Calculated properties

| crystal | space group | system | observed | functional | remark | result |
|---|---|---|---|---|---|---|
| monoclinic ordered Sn<sub>0.25</sub>Si<sub>0.25</sub>Ge<sub>0.5</sub> | Pm, no. 6 | uniaxially strained by +1% along [010] | - | r²SCAN | - | lowest optical-branch frequency at the BZ center (negative for an imaginary mode) 50.53 1/cm |
| YCuTl5 | P4/mmm | - | - | WC | - | computed energy band gap 0.00 eV |
| orthorhombic HfTiNiSi<sub>3</sub> | Amm2, no. 38 | - | - | HSE | - | heat of formation -0.50 eV atom⁻¹ |
| cubic nickel(II) orthosilicate (Ni<sub>2</sub>SiO<sub>4</sub>) | Fd-3m, no. 227 | - | highest zone-centre phonon = 848 cm⁻¹ (Raman) | HSE | without LO-TO splitting | ω<sub>max</sub>(Γ) 845 1/cm |
| rhombohedral Lu<sub>2</sub>RuNi<sub>3</sub> | R-3m, no. 166 | biaxially strained by -2.4% in the (10-10) plane | - | r²SCAN | - | lowest optical-branch frequency at the BZ center (negative for an imaginary mode) 104.1 1/cm |
| trigonal ordered Mg<sub>1.5</sub>Hg<sub>0.5</sub>MnTe<sub>3</sub> | P3m1, no. 156 | - | - | GGA-PBEsol | not the ground state | heat of formation -0.39 eV atom⁻¹ |
| Pb2CdSnSe4 | R-3m | - | - | r²SCAN | - | average electron effective mass 0.15 m_e |
| orthorhombic CaLaNi | Cmcm, no. 63 | - | - | r2SCAN+rVV10 | - | heat of formation -0.16 eV atom⁻¹ |
| monoclinic Au<sub>2</sub>HgSiS<sub>3</sub>Te | Cm, no. 8 | biaxially strained by +1.5% in the (001) plane | - | GGA-PBEsol | - | computed energy band gap 0.00 eV |
| orthorhombic ordered CoNiAs<sub>0.5</sub>P<sub>0.5</sub> | Imma, no. 74 | - | - | r2SCAN+rVV10 | doubtful: the average over energy may be far from the value at the Fermi level itself, and can even change the other way | average DOS within approximately ±0.4 eV of the Fermi level 0.394 states/eV per atom |
| cubic Mn<sub>3</sub>CdN | Pm-3m, no. 221 | constrained to the Mn<sub>3</sub>ZnN lattice | - | r²SCAN | - | mean nearest-neighbor separation 2.142 Å; avg. NN distance at the Cd site (12 neighbors) 2.797 Å |
| trigonal diindium sulfide (In<sub>2</sub>S) | P-3m1, no. 164 | - | - | r2SCAN-L | - | cell volume per atom 26.1 Å³/atom |
| monoclinic ScLu<sub>2</sub>AlO<sub>6</sub> | C2/m, no. 12 | - | - | r²SCAN | - | computed energy band gap 4.51 eV |
| hexagonal BaAs | P-6m2, no. 187 | - | - | r²SCAN | - | mass per unit volume 4.825 g/cm³; mean nearest-neighbor separation 2.997 Å; unit-cell edge length a 5.175 Å; lattice constant c 6.299 Å; mean distance between the As site and its first-shell neighbors 2.607 Å |
| trigonal Al<sub>3</sub>B<sub>3</sub>P<sub>4</sub>As<sub>2</sub> | P3m1, no. 156 | - | - | r²SCAN | without LO-TO splitting | ω<sub>max</sub>(Γ) 754 1/cm |
| cubic Ra<sub>2</sub>ZrSnO<sub>6</sub> | Fm-3m, no. 225 | - | - | GGA-PBEsol | - | cell volume per atom 14.7 Å³/atom |
| rhombohedral Y<sub>2</sub>GeS | R-3m, no. 166 | - | - | GGA-PBEsol | - | unit-cell edge length a 3.984 Å; lattice constant c 19.66 Å; mass per unit volume 5.207 g/cm³; mean nearest-neighbor separation 2.820 Å |
| orthorhombic TaWMo<sub>4</sub> | Cmmm, no. 65 | biaxially strained by -3% in the (010) plane | - | EAM (force field) | - | E(ε) − E(0) 41.11 meV/atom; half-trace of the in-plane stress tensor (compression negative) -13.52 GPa |
| monoclinic In<sub>2</sub>CuAg | Pm, no. 6 | - | - | PET-MAD-S 1.6 (machine-learned potential) | without LO-TO splitting | ω<sub>max</sub>(Γ) 160 1/cm |
| tetragonal BeAgVO<sub>4</sub> | I-4, no. 82 | - | - | r²SCAN | - | unit-cell edge length a 4.881 Å; lattice constant c 7.596 Å; mass per unit volume 4.254 g/cm³; mean nearest-neighbor separation 1.744 Å |
| orthorhombic ordered Cd<sub>0.25</sub>Hg<sub>0.75</sub>S<sub>0.25</sub>Te<sub>0.75</sub> | Amm2, no. 38 | biaxially strained by -0.8% in the (001) plane | - | GGA-PBEsol | - | E(ε) − E(0) 0.506 meV/atom; half-trace of the in-plane stress tensor (compression negative) -0.319 GPa |
| rhombohedral YAl<sub>3</sub>O<sub>6</sub> | R3, no. 146 | uniaxially strained by +2.25% along [0001] | - | HISS | - | computed energy band gap 8.20 eV |
| Na2Li2CaP2 | R-3m | -0.8% uniaxial strain along [1-100] | - | HSE | - | computed direct gap E<sub>g</sub>,dir 2.036 eV |
| wurtsalt ZnZrN2 | P3m1 | at 10 GPa | - | GGA-PBEsol | - | cell volume per atom 11.5 Å³/atom |